DFT results

Q: What does DFT (PBEsol) give for cubic AlLiC (F-43m) (remark: without LO-TO splitting)?
A: The highest Γ-point phonon frequency is 593 cm^-1.

Q: What does DFT (LDA) give for cubic RhMnTiSi (F-43m)?
A: The average volume per atom is 12.1 Å^3/atom.

Q: What does r2SCAN+rVV10 give for Ti2NbNi (Cmmm)?
A: The average volume per atom is 15.2 Å^3/atom.

Q: What does hybrid DFT (HSE06) give for Mo3N (P6322)?
A: The calculated energy band gap is 0.00 eV.

Task: estimate the MACE-MPA-0 (machine-learned potential) result for cubic MnMo$_{2}$Fe (F-43m).
Answer: formation energy from the elements 0.12 eV per atom

Q: What does DFT (r2SCAN) give for anatase-type TaNO (under biaxial strain of -4.5% in the (001) plane) (remark: without LO-TO splitting)?
A: The highest Γ-point phonon frequency is 821 cm^-1.
As measured, unstrained TaNO (P21/c) has a highest zone-centre phonon of 835 cm⁻¹ (powder, Raman at ambient conditions).

Q: What does MACE-MPA-0 (machine-learned potential) give for β-elemental tin (remark: without LO-TO splitting)?
A: The highest Γ-point phonon frequency is 109 cm^-1.
In the lab, Sn (I41/amd) shows a highest zone-centre phonon of 126.6 cm⁻¹ (β-Sn, Γ5 mode, zero-pressure value of fit to pressure data, Raman spectroscopy).

Task: estimate the DFT (PBEsol) result for tetragonal Ga$_{3}$CuAs$_{2}$Se$_{2}$ (P-4m2) (remark: without LO-TO splitting).
Answer: highest Γ-point phonon frequency 270 cm^-1

Task: estimate the PET-OMat-S (machine-learned potential) result for tetragonal ZnCu$_{2}$Au (P4/mmm).
Answer: lowest q = 0 optical phonon frequency ν$_{opt}$ (minus sign if imaginary) 94.39 cm^-1

Task: estimate the r2SCAN-L result for rhombohedral Sn$_{2}$RbCsO$_{3}$ (R-3m) (at p = 6 GPa).
Answer: average volume per atom 21.3 Å^3/atom

Q: What does PET-OMat-S (machine-learned potential) give for tetragonal CuSrGe$_{3}$ (I4mm)?
A: The Voigt–Reuss–Hill shear modulus is 23.01 GPa, the isotropic Young's modulus in the Voigt–Reuss–Hill (VRH) scheme is 61.37 GPa, the elastic constant C$_{11}$ is 79.27 GPa, the elastic constant C$_{12}$ is 59.36 GPa, the elastic constant C$_{13}$ is 46.95 GPa and the elastic constant C$_{33}$ is 88.97 GPa.

Task: estimate the hybrid DFT (HSE06) result for tetragonal Cu$_{3}$WTi$_{4}$ (P4/mmm).
Answer: density of states within about 0.2 eV of the Fermi energy 0.573 states/eV per atom, degree of spin polarisation around E$_{F}$ 4.76 % and maximum spin magnetic moment on a single atom 1.007 Bohr magnetons